Simulation summary

Q: What does DD-r²SCANH give for monoclinic Cs6RbKAu4P4 [Cm]?
A: The calculated minimum direct band gap is 1.750 eV.

Task: estimate the SCAN+rVV10 result for tetragonal Au4Zn2Al [I4/mmm] (+2.4% biaxial strain in the (001) plane).
Answer: calculated E_g 0.00 eV

Task: estimate the optB88-vdW result for monoclinic Hf4ZrS8Te2 [C2/m] (at 2 GPa).
Answer: DOS near E_F (about ±0.4 eV) 0.201 states/eV per atom

Experiment gives unstrained LaVO4 (I41/amd) a = 7.458, c = 6.542 Å (X-ray diffraction).
Task: estimate the DFT-r2SCAN result for tetragonal lanthanum orthovanadate [I4_1/amd] (+1% uniaxial strain along [100]).
Answer: unit-cell parameter c 6.534 angstrom, D_calc 4.592 g/cm^3, mean nearest-neighbor separation 1.842 angstrom, shortest bond length from O to its first coordination sphere 1.716 angstrom, longest O–X distance (X = first-shell neighbor) 1.718 angstrom and mean transverse strain ε_trans -0.160 %

Task: estimate the DFT (LDA) result for cubic CmSe2 [Fm-3m].
Answer: net spin moment 2.02 Bohr magnetons per atom

Q: What does r²SCAN+SOC give for monoclinic Ba2Zn2Sn [C2/c] (remark: doubtful: it includes the strain energy of another functional's geometry)?
A: The ΔH_f is -0.40 eV atom⁻¹.

Q: What does DFT-HSE06 give for monoclinic Mg2GeSn3O6 [Cm] (on the lattice of Mg2CdSn3O6)?
A: The calculated minimum direct band gap is 2.086 eV and the directionally averaged hole effective mass (harmonic mean) is 2.239 mₑ.

Q: What does rev-vdW-DF2 give for tetragonal In2SnF4 [I4/mmm]?
A: The D_calc is 5.301 g/cm^3, the mean nearest-neighbor separation is 2.482 angstrom, the lattice parameter a is 4.091 angstrom, the unit-cell parameter c is 15.88 angstrom and the mean distance between the tin site and the 8 closest atoms is 2.523 angstrom.

Q: What does DFT-PBEsol give for BaSn5 [P6/mmm]?
A: The lowest optical-branch frequency at the BZ center (negative for an imaginary mode) is 34.92 cm^-1.

Task: estimate the DFT-r2SCAN result for PdV2AsTe [P21/m].
Answer: mean atomic volume 18.3 Å³ per atom

Task: estimate the PET-OMAD-S (machine-learned potential) result for tetragonal In2GaAl2As5 [I-4m2].
Answer: Voigt–Reuss–Hill shear modulus 30.28 GPa, aggregate Young's modulus Y (VRH) 77.82 GPa, C11 108.2 GPa, C12 26.34 GPa, C13 46.90 GPa and C33 86.41 GPa

Q: What does DFT-r2SCAN give for orthorhombic lanthanum sesquioxide [Pnma] (+1% biaxial strain in the (100) plane)?
A: The longest O–X distance (X = first-shell neighbor) is 2.800 angstrom and the perpendicular strain ε_⊥ along the (100) normal is -0.846 %.